First-principles data

compound, symmetry, system, theory, remark, result, lab value
PdAuSn₈ intermetallic, "C222, #21", -1.5% uniaxial strain along [010], DFT-LDA, -, V/N 23.5 Å^3/atom, -
Pt₂S₃Se, "P3m1, #156", -, DFT-LDA, doubtful, electronic density of states near the Fermi level (within about 0.2 eV) 0.128 states/eV per atom, -
Pb₂SbBr, "P3m1, #156", +0.75% biaxial strain in the (0001) plane, GGA-PBE, -, strain energy 0.412 meV/atom; mean in-plane stress σ_∥ (positive = tensile) 0.236 GPa, -
WMoS4, -, "sheet, +3% uniaxial strain in its plane, at right angles to a shortest lattice vector", GGA-PBEsol, -, "strain energy 10.20 meV/atom; in-plane uniaxial stress (+ tensile, − compressive) 3.851 N/m", -
Ga₃AlN₃P, "P3m1, #156", -, vdW-DF-C09, -, V/N 13.3 Å^3/atom, -
RbBiO2, R-3m, -, revPBE+D3(BJ), -, V/N 18.7 Å^3/atom, -
Li₂Pb intermetallic, "Fm3̄m, #225", -, RPBE, -, mean magnitude of the group velocity on the Fermi surface 6.689 10⁵ m/s, -
indium aluminum carbide InAlC, "F4̄3m, #216", -, MACE-MPA-0 (machine-learned potential), -, softest optical mode frequency at q = 0 (negative if unstable) -284.9 cm⁻¹, -
LiPt2Sn, Fm-3m, -, r²SCAN, -, electronic density of states near the Fermi level (within about 0.2 eV) 0.409 states/eV per atom; mean magnitude of the group velocity on the Fermi surface 8.494 10⁵ m/s, -
La2PbS4, I-42d, -2.4% biaxial strain in the (110) plane, GGA-PBE, -, calculated smallest valence-to-conduction band gap at the same k-point 2.247 eV, -
tantalum manganese sulfide Ta₃MnS₆, "P6₃/mcm, #193", -, MACE-MPA-0 (machine-learned potential), -, B_0 50 GPa, -
B1 LiH, -, +1.6% uniaxial strain along [111], PET-OMAD-S (machine-learned potential), -, V/N 7.9 Å^3/atom, unstrained LiH (Fm-3m): volume = 8.16 Å³/atom (diffraction)